Computed values

Q: What does r2SCAN meta-GGA give for Y2AlBN4 in Cm (at 2.5 GPa)?
A: The conduction-band effective mass is 0.39 m0.

Task: estimate the HSE06+D3(BJ) result for the aluminum arsenide AlAs in P6₃/mmc.
Answer: calculated Eg 0.0 eV
In the lab, AlAs (zinc blende, F-43m) shows a band gap of 2.2 eV (300 K).

Q: What does HSE06 hybrid DFT give for a sheet of SnPtS2Se2?
A: The E_vac − E_VBM is 6.0 eV.

Task: estimate the PET-MAD-S 1.6 (machine-learned potential) result for Cs₂GeF₆ in Fm-3m.
Answer: cell volume per atom 20 Å3/atom
In experiments on it, the volume is 20.18 Å³/atom (diffraction).

Task: estimate the DFT (PBE) result for ordered Mg₀.₇₅Hg₀.₂₅Se in Pm (in the unit cell of Cd₃HgSe₄).
Answer: calculated smallest direct gap 1.155 eV

Task: estimate the DFT (PBEsol) result for CsLu₂CAs in P4mm.
Answer: wavenumber of the lowest-lying optical phonon at the Brillouin zone centre (negative if imaginary) 44.14 cm-1

Q: What does rev-vdW-DF2 give for the tin zinc sulfide SnZnS₂ in Pm (remark: doubtful)?
A: The cell length a is 4.343 Å.

Q: What does HSE06@PBE give for alpha-quartz SiO₂?
A: The calculated Eg is 7.7 eV.
Experiment gives it a band gap of 9.0 eV (quartz, approximate).

Q: What does DFT (PBEsol) give for the yttrium scandium tantalum oxide YScTa₂O₈ in P2 (+0.8% uniaxial deformation along [010])?
A: The calculated smallest direct gap is 4.160 eV.

Task: estimate the PET-OMat-S (machine-learned potential) result for the Mn-Rh-Ti compound MnRh₂Ti in Fm-3m.
Answer: VRH shear modulus G 40.16 GPa, modulus of elasticity (Hill average) 111.7 GPa, elastic constant C11 187.0 GPa, elastic constant C12 160.0 GPa, elastic constant C44 80.00 GPa and Poisson's ratio from the Hill-averaged bulk and shear moduli 0.390

Task: estimate the DFT (PBE) result for the indium gallium aluminum phosphide InGa₃Al₂P₆ in Pm (+1.5% uniaxial deformation along [010]).
Answer: maximum first-shell bond length around indium 2.559 Å and average lateral strain -0.351 %

Task: estimate the DFT (PBEsol) result for GeV₂Te₄ in I-4m2.
Answer: crystal density 6.516 g/cm3, mean nearest-neighbour distance 2.724 Å, cell length a 5.578 Å, lattice parameter c 11.22 Å and average distance from the V site to its 6 nearest neighbors 2.765 Å

Q: What does DFT (PBE) give for GeSi₂P₄ in P2₁/m?
A: The E_f is 0.2 eV/atom.

Task: estimate the GFN1-xTB (tight binding) result for GeSi₂ in P3m1.
Answer: cell volume per atom 23 Å3/atom

Q: What does EAM (force field) give for CoPdNi2 in I-4m2 (remark: without LO-TO splitting)?
A: The highest phonon wavenumber at q = 0 (without LO–TO splitting) is 279 cm-1.

Q: What does DFT (PBE) give for the indium gallium aluminum arsenide InGa₃Al₂As₆ in C2 (+5.4% shear, axes [001] and [010])?
A: The harmonic average of the effective mass of holes over crystal directions is 0.087 m0, the strain energy per atom is 10.53 meV atom⁻¹ and the τ is 2.529 GPa.

Task: estimate the DFT (PBEsol) result for the cadmium tin mercury selenide CdSnHg₂Se₄ in Pmmm.
Answer: E_f -0.3 eV/atom

Task: estimate the CHGNet 0.3.0 (machine-learned potential) result for cubic SrHfO₃ in Pm-3m.
Answer: cell volume per atom 14 Å3/atom

Task: estimate the PET-MAD-S 1.6 (machine-learned potential) result for the rubidium silver selenide Rb₅AgSe₃ in P-62m.
Answer: elastic constant C11 24.03 GPa, elastic constant C12 20.57 GPa, elastic constant C13 -0.13 GPa, elastic constant C33 16.72 GPa and elastic constant C44 -2.51 GPa

Task: estimate the DFT (PBE) result for ordered Sn₀.₅Ge₀.₂₅Si₀.₂₅ in Pmm2.
Answer: cell volume per atom 29 Å3/atom

Task: estimate the PET-OMat-S (machine-learned potential) result for MgSiN₂ in R3m.
Answer: cell volume per atom 11 Å3/atom

Q: What does HSEsol give for B2NAs in P-6m2?
A: The calculated Eg is 0.0 eV.

Q: What does DFT (PBEsol) give for Hf₃VC₂N₂ in R3m?
A: The E_f is -1.3 eV/atom.

Task: estimate the DFT (PBEsol) result for HfZrCN in P-6m2 (-3% biaxial strain in the (0001) plane).
Answer: total DOS at the Fermi energy 0.265 states/eV per atom

Task: estimate the MACE-MPA-0 (machine-learned potential) result for W3MoC4 in Amm2.
Answer: wavenumber of the lowest-lying optical phonon at the Brillouin zone centre (negative if imaginary) 140.9 cm-1

Task: estimate the MACE-MPA-0 (machine-learned potential) result for CaTa2Pb2 in P4/nmm.
Answer: cell volume per atom 25 Å3/atom

Q: What does GW (G0W0@PBE) give for rock-salt LiI (P = 2 GPa)?
A: The calculated smallest direct gap is 6.262 eV.
As measured, LiI (NaCl structure, Fm-3m) at ambient pressure has a band gap of 6.1 eV.

Q: What does DFT-LDA give for the zirconium oxide Zr₃O in R32 (-1% uniaxial deformation along [11-20])?
A: The cell length a is 5.549 Å, the lattice parameter c is 30.74 Å, the crystal density is 7.094 g/cm3, the mean nearest-neighbour distance is 2.223 Å, the shortest Zr–neighbor distance in the first coordination shell is 2.216 Å and the maximum first-shell bond length around zirconium is 2.238 Å.

Task: estimate the SevenNet-l3i5 (machine-learned potential) result for ordered In₀.₅Ga₀.₅AlO₃ in Cm.
Answer: cell volume per atom 11 Å3/atom

Task: estimate the PBE+D3(BJ) result for ordered Hf₀.₇₅Ti₀.₂₅Te₂ in P2/m ((001) biaxial strain, ε = -1.5%).
Answer: cell volume per atom 27 Å3/atom

Task: estimate the r2SCAN meta-GGA result for ordered AgMg₀.₅Hg₀.₅AsS₃ in P1 (-0.75% uniaxial deformation along [100]).
Answer: harmonic average of the effective mass of holes over crystal directions 1.115 m0, strain energy per atom 0.231 meV atom⁻¹ and axial stress under uniaxial loading (tensile positive) -0.408 GPa

Q: What does DFT (PBE) give for the potassium lanthanum tin oxide KLaSn₂O₆ in P4/mmm?
A: The E_f is -2.1 eV/atom.